* La3ScAl4O12 (#229): HSE06 hybrid DFT computed band gap 3.87 eV
* MgLaZn2In (#119), neutral Zn antisite on the Mg site (ZnMg), relative to the pure elements, supercell of 25 atoms: DFT (PBEsol) defect formation energy 0.01 eV
* L12 Ni3Fe (Pm-3m): DFT (PBEsol) lattice constant a 3.488 Å, density 9.074 g/cm³, mean distance to the nearest neighbour 2.467 Å, mean distance from Ni to its 12 nearest neighbours 2.467 Å [observed: a = 3.552 Å (ordered Cu3Au type)]
* Pd3Au4Bi (#139), neutral Bi vacancy (VBi), relative to the pure elements, supercell of 32 atoms: DFT (PBEsol) defect formation energy 1.43 eV
* Mg6Ga5N (#167), Al-for-Ga substitution (AlGa) (10-fold site), 1 of 10 replaced: DFT (PBEsol) density of states within about 0.4 eV of the Fermi level 0.283 states/eV per atom
* Fe4Pd5 (#139), Mn-for-Fe substitution (MnFe), 1 of 12 replaced: DFT (PBEsol) density of states within about 0.4 eV of the Fermi level 0.909 states/eV per atom, spin polarisation near the Fermi level -52.12 %, net spin moment of the cell 41.22 μB, largest spin moment on one atom 3.671 μB
* Ag2O3 (Fdd2), In substituting for Ag, 12.5% In: HSE06 hybrid DFT computed widest gap near the Fermi level 1.541 eV, computed gap between filled and empty levels 1.541 eV
* CsAgCl2 (P4/nmm): PET-OMAD-S (machine-learned potential) volume 29.9 Å³ per atom [observed: CsAgCl2 (Cmcm): volume = 29.84 Å³/atom (diffraction)]
* Tl2MnSiSe4 (#121): r2SCAN meta-GGA (remark: not the ground state) net moment 0.62 μB per atom
* SbTeCl (P3m1): r2SCAN+D3(BJ) volume 31.2 Å³ per atom
* Ti6PdIn (#200), neutral Ti antisite on the Pd site (TiPd), relative to the pure elements, supercell of 32 atoms: DFT (PBEsol) defect formation energy 2.24 eV
* Ba4Ag2N (P21/m): optB88-vdW density of states within about 0.4 eV of the Fermi level 0.651 states/eV per atom